Computed values

* LiBGeS₄ (space group I4̄, no. 82): r²SCAN+D3(BJ) atomic volume 18.7 A^3/atom
* KCuP (space group P6₃/mmc, no. 194): DFT-LDA D(E) averaged from about 0.2 eV below to about 0.2 eV above EF 0.640 states/eV per atom
* magnesium metasilicate ilmenite: r²SCAN effective mass of electrons 0.39 m_e
* 3C-SiC (space group F-43m), +3% uniaxial strain along [111]: DFT-LDA atomic volume 10.4 A^3/atom [experiment: unstrained SiC (F-43m): volume = 10.35 Å³/atom (diffraction)]
* AuInO2 (space group P63/mmc): GGA-PBEsol computed energy gap 0.00 eV
* YTi₃N₄ (space group Pm3̄m, no. 221): GGA-PBE compression modulus 230 GPa
* Mg3SbAs (space group C2/m): HSE06@PBE computed energy gap 0.94 eV
* ordered InSb₀.₅As₀.₅ (space group P4̄m2, no. 115): HSE (remark: doubtful: it includes the strain energy of another functional's geometry) mixing energy relative to InAs and InSb in the F4̄3m structure 24.74 meV per atom
* HfRh3 (space group Pm-3m): PET-OMAD-S (machine-learned potential) isotropic aggregate VP 5.170 km/s, polycrystalline shear wave velocity 2.813 km/s, Debye temperature from elastic wave velocities 381.2 K [experiment: Debye temperature = 400 K (Cu3Au type, calorimetric, annealed 3 h at 1700 °C, low-temperature specific heat)]
* gahnite (zinc aluminate): HSE06@PBE computed minimum vertical band gap 5.953 eV
* CaZnC2O6 (space group R-3): GGA-PBE effective mass of electrons 1.00 m_e
* zinc-blende cuprous bromide, at 2 gigapascals: GW (G0W0@PBE) computed energy gap 1.38 eV [experiment: CuBr (F-43m) at ambient pressure: band gap = 3.0 eV (approximate)]